Calculated properties

Sn$_2$Zn$_2$AsP$_3$ (C2) was studied in r2SCAN, where its density equals 4.788 g/cm³, its mean distance to the nearest neighbour equals 2.425 Å, its lattice constant a equals 12.78 Å, its lattice constant b equals 5.697 Å, its lattice constant c equals 5.708 Å and its β of the conventional cell equals 116.5 °.
MoHf$_2$WS$_5$Se$_3$ (Pm) was studied in PBE+D3(BJ), where its density equals 7.101 g/cm³, its mean distance to the nearest neighbour equals 2.483 Å, its lattice constant a equals 5.897 Å, its lattice constant b equals 3.340 Å, its lattice constant c equals 12.28 Å and its β of the conventional cell equals 91.14 °.
Within PBE, Ga$_4$As$_3$P (P$\bar{4}$3m) is found to have a density of 4.832 g/cm³, a mean distance to the nearest neighbour of 2.438 Å, a lattice constant a of 5.685 Å, a mean distance from P to its 4 nearest neighbours of 2.415 Å and a mean distance from As to its 4 nearest neighbours of 2.478 Å.
Within r2SCAN, ZnMgSiS$_4$ (Imma) is found to have a density of 3.105 g/cm³, a mean distance to the nearest neighbour of 2.349 Å, a lattice constant a of 7.113 Å, a lattice constant b of 7.194 Å, a lattice constant c of 10.29 Å and a mean distance from Si to its 6 nearest neighbours of 2.355 Å.
Within PBEsol, HfZrCN (I$\bar{4}$m2) is found to have a density of 10.21 g/cm³, a mean distance to the nearest neighbour of 2.283 Å, a lattice constant a of 4.576 Å, a lattice constant c of 9.190 Å, a mean distance from N to its 6 nearest neighbours of 2.297 Å and a mean distance from C to its 6 nearest neighbours of 2.286 Å.
Within PBEsol, AuRbBr$_3$ (C2/m) is found to have a density of 5.358 g/cm³, a mean distance to the nearest neighbour of 2.665 Å, a lattice constant a of 12.71 Å, a lattice constant b of 7.343 Å, a lattice constant c of 7.966 Å and a β of the conventional cell of 119.5 °.
Within PBEsol, chalcopyrite GaAgSe$_2$ is found to have a density of 5.696 g/cm³, a mean distance to the nearest neighbour of 2.477 Å, a lattice constant a of 5.924 Å, a lattice constant c of 11.15 Å and a mean distance from Se to its 4 nearest neighbours of 2.518 Å. As measured, GaAgSe2 (I-42d) has a density of 5.84 g/cm³ (chalcopyrite, X-ray) and a = 5.992, c = 10.883 Å (diffraction).
Within PBE, In2Al3GaN6 (Cm) is found to have a density of 5.164 g/cm³, a mean distance to the nearest neighbour of 1.950 Å, a lattice constant a of 12.16 Å, a lattice constant b of 3.271 Å, a lattice constant c of 7.766 Å and a β of the conventional cell of 104.9 °.
Within PBE, Zn$_2$CdTe$_3$ (P3m1) is found to have a density of 5.467 g/cm³, a mean distance to the nearest neighbour of 2.704 Å, a lattice constant a of 4.466 Å, a lattice constant c of 11.01 Å and a mean distance from Te to its 4 nearest neighbours of 2.743 Å.
GaScAl2O6 (P21/c) was studied in PBE, where its density equals 4.340 g/cm³, its mean distance to the nearest neighbour equals 1.849 Å, its lattice constant a equals 7.941 Å, its lattice constant b equals 5.028 Å, its lattice constant c equals 5.093 Å and its β of the conventional cell equals 95.21 °.
Within PBE, Nb$_2$Ag$_6$K$_3$PS$_{12}$ (I222) is found to have a density of 3.782 g/cm³, a mean distance to the nearest neighbour of 2.431 Å, a lattice constant a of 6.666 Å, a lattice constant b of 9.016 Å, a lattice constant c of 19.96 Å and a mean distance from P to its 4 nearest neighbours of 2.073 Å.
Ta3Zr2NbN3 (Cm) was studied in r2SCAN, where its density equals 11.25 g/cm³, its mean distance to the nearest neighbour equals 2.175 Å, its lattice constant a equals 5.411 Å, its lattice constant b equals 9.321 Å, its lattice constant c equals 5.034 Å and its β of the conventional cell equals 90.39 °.